Calculations on the point defect As_P (2-fold site) in AlSiP3 (space group Pnma, No. 62) (on 1 of 24 sublattice sites) with HSE06 yield an a of 5.875 Å, a b lattice parameter of 9.875 Å, a c-axis length of 6.105 Å, an average nearest-neighbor distance at the 2-coordinate dopant site of 2.348 Å and a relative change in volume per atom of 0.472 %.
Calculations on the point defect Se_S (site 6 of 8) in Mg3Cd2Zn3S8 (space group Pm, No. 6) (on 1 of 16 sublattice sites) with r²SCAN yield an a of 6.902 Å, a b lattice parameter of 3.980 Å, a c-axis length of 13.03 Å, an average nearest-neighbor distance at the 4-coordinate dopant site of 2.499 Å and a relative change in volume per atom of 0.935 %.
With r²SCAN, we obtain for the point defect Ge_Ga (site 1 of 3) in La2Au3ZnGa4 (space group P-4m2, No. 115) (on 1 of 16 sublattice sites) an a of 4.393 Å, a c-axis length of 10.66 Å, an average nearest-neighbor distance at the 4-coordinate dopant site of 2.612 Å and a relative change in volume per atom of 0.087 %.
Calculations on the point defect Si_C in Ti3AuC (space group Cmcm, No. 63) (on 1 of 6 sublattice sites) with r²SCAN yield an a of 3.193 Å, a b lattice parameter of 10.99 Å, a c-axis length of 8.582 Å, an average nearest-neighbor distance at the 6-coordinate dopant site of 2.379 Å and a relative change in volume per atom of 3.393 %.
Calculations on the point defect Co_Ga in Ga2S2Te (space group I41md, No. 109) (on 1 of 16 sublattice sites) with HSE06 yield an a of 7.164 Å, a c-axis length of 10.32 Å, an average nearest-neighbor distance at the 4-coordinate dopant site of 2.405 Å and a relative change in volume per atom of 0.415 %.
Calculations on the point defect Cd_Mg in MgYAu2 (space group P63/mmc, No. 194) (on 1 of 8 sublattice sites) with r²SCAN yield an a of 4.647 Å, a c-axis length of 9.021 Å, an average nearest-neighbor distance at the 6-coordinate dopant site of 2.847 Å and a relative change in volume per atom of 0.269 %.
With r2SCAN+rVV10, we obtain for Sb substituting for Bi (site 2 of 4) in GeBi4S7 (space group Cm) (1 in 12) an a of 13.02 Å, a b lattice parameter of 3.959 Å, a c-axis length of 11.95 Å, an average nearest-neighbor distance at the 6-coordinate dopant site of 2.817 Å and a relative change in volume per atom of 0.191 %.
With r²SCAN, we obtain for the point defect B_O in CaRh3O4 (space group Pm-3n, No. 223) (on 1 of 16 sublattice sites) an a of 5.704 Å, an average nearest-neighbor distance at the 3-coordinate dopant site of 1.909 Å and a relative change in volume per atom of 1.141 %.
Calculations on Lu substituting for La in NaLaFeWO6 (space group P21) (1 in 4) with r²SCAN yield an a of 5.488 Å, a b lattice parameter of 5.539 Å, a c-axis length of 7.843 Å, an average nearest-neighbor distance at the 8-coordinate dopant site of 2.401 Å and a relative change in volume per atom of -1.355 %.
With r²SCAN, we obtain for SrLaSi4 (space group I-4m2) an a of 4.449 Å, a c-axis length of 13.59 Å, a calculated density of 4.185 g/cm3, an average nearest-neighbour interatomic distance of 2.600 Å and a closest atom–atom distance of 2.292 Å.
With r²SCAN, we obtain for the point defect Ge_Ga in LaY2Ga6 (space group P-31m, No. 162) (on 1 of 18 sublattice sites) an a of 7.297 Å, a c-axis length of 4.258 Å, an average nearest-neighbor distance at the 3-coordinate dopant site of 2.466 Å and a relative change in volume per atom of -0.275 %.
With rev-vdW-DF2, we obtain for ordered GeS0.5Se0.5 (space group P21/c, No. 14) an a of 7.573 Å, a b lattice parameter of 4.331 Å, a c-axis length of 10.81 Å, a calculated density of 4.801 g/cm3, an average nearest-neighbour interatomic distance of 2.494 Å and an angle β between the conventional lattice vectors a and c of 90.02 deg.
Calculations on the point defect Li_In in copper indium ditelluride (CuInTe2) (space group I-42d, No. 122) (on 1 of 8 sublattice sites) with r²SCAN yield an a of 6.195 Å, a c-axis length of 12.47 Å, an average nearest-neighbor distance at the 4-coordinate dopant site of 2.726 Å and a relative change in volume per atom of -1.386 %.
With r²SCAN, we obtain for Zr substituting for Ti (next to 6 N) in TiMoCN (space group P-3m1) (1 in 8) an a of 2.928 Å, a c-axis length of 11.11 Å, an average nearest-neighbor distance at the 6-coordinate dopant site of 2.246 Å and a relative change in volume per atom of 1.593 %.
Calculations on Ni substituting for Ag in AgMnSnSe4 (space group Imma) (1 in 4) with GGA-PBEsol (remark: doubtful) yield an a of 7.462 Å, a b lattice parameter of 7.729 Å, a c-axis length of 10.84 Å, an average nearest-neighbor distance at the 4-coordinate dopant site of 2.349 Å and a relative change in volume per atom of -2.411 %.
Calculations on the point defect Pd_Ir in IrRhZnGa (space group F-43m, No. 216) (25% Pd doping) with r²SCAN yield an a of 6.004 Å, an average nearest-neighbor distance at the 8-coordinate dopant site of 2.616 Å and a relative change in volume per atom of 0.337 %.
With HSE06, we obtain for the point defect Mn_Sc in Sc6MoO12 (space group R-3, No. 148) (on 1 of 18 sublattice sites) an a of 9.262 Å, a c-axis length of 8.666 Å and a relative change in volume per atom of -0.282 %.
With r²SCAN, we obtain for a two-dimensional (2D) nanosheet of Hf3TaSe8 an a of 3.699 Å, a b lattice parameter of 12.84 Å and a distance between the outermost atomic planes of 3.163 Å.
With r²SCAN, we obtain for the point defect Ga_Al in Nb5Al (space group C2/m, No. 12) (on 1 of 4 sublattice sites) an a of 4.487 Å, a b lattice parameter of 13.67 Å, a c-axis length of 3.444 Å, an average nearest-neighbor distance at the 14-coordinate dopant site of 3.016 Å and a relative change in volume per atom of -0.223 %.
Calculations on 4Hb-tantalum(IV) selenide with r2SCAN+D3(BJ) yield an a of 3.467 Å and a c-axis length of 25.22 Å. When it is measured, a = 3.46, c = 25.18 Å (4H(b)).
Calculations on Ba4CaInAl5 (space group P-6m2, No. 187) with r²SCAN yield an a of 6.031 Å and a c-axis length of 10.93 Å.
Calculations on Ru substituting for Ni in Ni3Si (space group Pm-3m) (1 in 24) with r²SCAN yield an a of 3.481 Å, an average nearest-neighbor distance at the 12-coordinate dopant site of 2.501 Å and a relative change in volume per atom of 1.461 %.
With r²SCAN, we obtain for Sn substituting for Sb in Sc2AsSb (space group P63/mmc) (1 in 8) an a of 3.984 Å, a c-axis length of 13.40 Å, an average nearest-neighbor distance at the 6-coordinate dopant site of 2.970 Å and a relative change in volume per atom of 0.039 %.
With r²SCAN, we obtain for substitutional vanadium on the Cr site in CrRh2Sn (space group P4/mmm, No. 123) (on 1 of 8 sublattice sites) an a of 4.162 Å, a c-axis length of 3.542 Å, an average nearest-neighbor distance at the 12-coordinate dopant site of 2.788 Å and a relative change in volume per atom of 0.064 %.
With r²SCAN, we obtain for the point defect Si_Al (site 4 of 5) in GaAl5P5As (space group P3m1, No. 156) (on 1 of 20 sublattice sites) an a of 3.890 Å, a c-axis length of 19.01 Å, an average nearest-neighbor distance at the 4-coordinate dopant site of 2.312 Å and a relative change in volume per atom of -0.624 %.
With r²SCAN, we obtain for fergusonite yttrium orthotantalate (space group C2/c, No. 15) an a of 6.989 Å, a b lattice parameter of 10.97 Å, a c-axis length of 5.059 Å and an angle β between the conventional lattice vectors a and c of 130.6 deg. When YTaO4 (C2/c) is measured, b = 10.931 Å (powder X-ray diffraction, on the paper's own axes).
Calculations on Fe substituting for Mn in Sc2TiMnSi2 (space group P-4m2) (1 in 4) with r²SCAN (remark: doubtful) yield an a of 3.837 Å, a c-axis length of 7.036 Å, an average nearest-neighbor distance at the 8-coordinate dopant site of 2.631 Å and a relative change in volume per atom of -0.556 %.
With r²SCAN, we obtain for the point defect Sc_Hf (site 2 of 2) in Hf2Ta3VC6 (space group P3m1, No. 156) (on 1 of 8 sublattice sites) an a of 3.169 Å, a c-axis length of 15.41 Å, an average nearest-neighbor distance at the 6-coordinate dopant site of 2.286 Å and a relative change in volume per atom of -0.073 %.
Calculations on the point defect P_N in nickel cyanamide (NiCN2) (space group Cmcm, No. 63) (on 1 of 16 sublattice sites) with GGA-PBEsol yield an a of 3.098 Å, a b lattice parameter of 5.319 Å, a c-axis length of 9.301 Å, an average distance from the dopant atom to the nearest neighboring atom of 1.631 Å and a relative change in volume per atom of 3.183 %.
Calculations on Hf5C3Sn2 (space group P-1) with r²SCAN yield an a of 3.329 Å, a b lattice parameter of 3.329 Å and a c-axis length of 17.14 Å.
With HSE06, we obtain for the point defect Cl_S in MgAg2SnS4 (space group P-42m, No. 111) (on 1 of 16 sublattice sites) an a of 5.715 Å, a c-axis length of 5.993 Å, an average nearest-neighbor distance at the 4-coordinate dopant site of 2.787 Å and a relative change in volume per atom of 1.622 %.
With r²SCAN, we obtain for SnPb5S3Te3 (space group Cm) an a of 23.25 Å, a b lattice parameter of 4.407 Å, a c-axis length of 7.663 Å, a calculated density of 7.265 g/cm3, an average nearest-neighbour interatomic distance of 2.894 Å and an angle β between the conventional lattice vectors a and c of 108.0 deg.